## breyite (calcium metasilicate), Sn-on-Si substitution (SnSi) (site 1 of 3), substitution level 1/6
WC results
remark: doubtful: it includes the strain energy of another functional's geometry
substitution energy E_sub: 5.39 eV

## Ba₂CaO₆Ta(010) [C2/m, no. 12], 8.9 Å thick
HSE06 results
remark: doubtful: it includes the strain energy of another functional's geometry
E_surf: 1.00 J/m²

## Cd₂SSe₂Zn [Pm, no. 6], neutral native Zn interstitial (Znᵢ), cell size N_atoms = 48
r2SCAN+D3(BJ)-ATM results
calculated max. energy gap near E_F: 0.613 eV
calculated occupied-unoccupied gap: 0.613 eV

## CuNbO₃(010) [P1̄, no. 2], 9.0 Å thick
HSE06 results
calculated energy gap: 2.42 eV
experimental value: bulk CuNbO3 (C2/m): band gap 2.0 eV

## In₆YZr₅ [Immm, no. 71]
PBEsol results
incompressibility: 95 GPa

## TaSi2 [P3112], Ti substituting for Si, 1 in 18
PBEsol results
N(E) within ~0.4 eV of E_F: 0.342 states/eV per atom

## Ga₄InO₁₂Sc₃ [C2/m, no. 12]
PBEsol results
incompressibility: 188 GPa

## Ag14GaSn [Amm2], neutral Ag vacancy (site 4 of 7), 32-atom cell, from the pure elements
r²SCAN results
energy of formation: 0.78 eV

## Ag₂Cs₃I [C2/c, no. 15]
WC results
remark: doubtful
CBM effective mass: 0.69 mₑ

## Sc5TiIn6 [Immm], (001) surface, 6.6 Å film
HSE06 results
calculated energy gap: 0.00 eV

## Nb₃Rh₁₂Ta [Im3̄m, no. 229]
PBEsol results
N(E) within ~0.4 eV of E_F: 0.614 states/eV per atom
TaRh₃–NbRh₃ mixing energy (Pm3̄m endmembers as reference): 0.455 meV/atom

## PtGaAl4 [I41/amd]
PET-OMat-S (machine-learned potential) results
lowest zone-centre optic mode frequency (negative when imaginary): 100.8 cm-1